Calculated properties

When Ge₅C (I4̄m2, no. 119) is calculated with DFT (PBEsol), the mean atomic volume is 18.8 A^3/atom.
We ran DFT (PBEsol) on hexagonal TaB₂ and found that its bulk modulus B_0 is 320 GPa. Experiment gives TaB2 (P6/mmm) a bulk modulus of 336.3 GPa (AlB2-type hexagonal, powder, equation of state from high-pressure X-ray diffraction).